- Mo2B (molybdenum boride) (space group P-31m): HSE computed band gap 0.00 eV [experiment: Mo2B (I4/mcm): band gap 0 eV (a metal, no gap)]
- BAl6As6Sb (space group R3m), on the lattice of BAl6P6Sb: GGA-PBEsol computed band gap 0.00 eV